| Compound | Symmetry | Case | Method | Cell volume per atom [Å^3/atom] | lab value |
|---|---|---|---|---|---|
| Zn<sub>2</sub>Mg<sub>2</sub>SiGeO<sub>8</sub> | #8 | P = 12 GPa | DFT-PBEsol | 10.0 | - |
| Zr2WSi2 | P4/mbm | - | LDA+SOC | 16.4 | - |
| MgAs<sub>2</sub> | #64 | - | SevenNet-l3i5 (machine-learned potential) | 22.3 | - |
| VRh | Cmmm | -2% biaxial strain in the (001) plane | DFT-PBEsol | 12.9 | unstrained VRh (P4/mmm): volume = 13.58 Å³/atom (diffraction) |